Computed values

Crystal, Space group, Case, Method, Remark, Calculated band gap [eV], expt.
W3CoNiAl3, P-62c, -, optB88-vdW, -, 0.00, -
Ca2Cu2Ga, Immm, -, HSE, -, 0.00, -
Sc2Cu2In, P4/mbm, "(100) surface plane, d_slab = 10.7 Å", HSE, -, 0.00, -
Fe2Ga3, P-3m1, "(0001) surface plane, d_slab = 9.8 Å", r²SCAN, -, 0.00, -
Sr3Ca4Zn, P4/mmm, -, r2SCAN+D3(BJ), -, 0.00, -
Rb2ReCl6, Fm-3m, "(111) surface plane, d_slab = 5.7 Å", HSE, not the ground state, 3.12, -
SnPbSeTe, I-4m2, -, WC, -, 0.00, -
As4TeS5, Cm, -, TPSSh, -, 1.27, -
CoSe2, C2/m, -, HSE03, -, 0.00, "CoSe2 (Pa-3): band gap 0 eV (a metal, no gap)"
YScN2, R-3m, "(10-10) surface plane, d_slab = 6.7 Å", DFT-LDA, -, 0.00, -
Y3Te2Se, I4/mmm, "(001) surface plane, d_slab = 9.1 Å", DFT-LDA, -, 0.00, -
Sc4SnSe3, Cmmm, -, HISS, -, 0.00, -
InAl2P2As, -, "slab cut parallel to the (100) plane, ca. 8 Å thick, in the ordered crystal's own setting", GGA-PBEsol, -, 1.15, -
CdHgO2, R-3m, -, GGA-PBEsol, -, 0.32, -
Mg2Pd4Sn3, -, "(001) film, about 9 Å thick ({0001} on the underlying hexagonal axes), with Si for the outermost Sn", HSE, -, 0.00, -
TiVCrMn, P4mm, "(110) surface plane, d_slab = 10.2 Å", HSE, -, 0.00, -
strontium orthosilicate, P21/m, "(100) surface plane, d_slab = 10.4 Å", HISS, -, 5.39, -
manganese(II) nitride, -, "slab cut parallel to the (101) plane, thickness ≈ 11 Å, Co substituted for the outermost Mn", vdW-DF-C09, -, 0.00, -
RhCo2Ni, P3m1, "(11-20) surface, 7.7 Å film", GGA-PBEsol, -, 0.00, -
CuZn2P2O8, P-1, "(001) surface, 6.1 Å film", HSE, -, 3.74, -
Hf3ZrC2Sn2, P3m1, "(11-20) surface, 8.3 Å film", HISS, -, 0.00, -
Cs2ZnSnTe4, I-42m, -, DFT-LDA, -, 0.68, -
Ti2VSi2, P4/mbm, "(100) surface, 9.6 Å film", PBEsol+DMFT, -, 0.00, -
Zr4HfTaMo2C8, C2/m, -, rMS-RPBEl, -, 0.00, -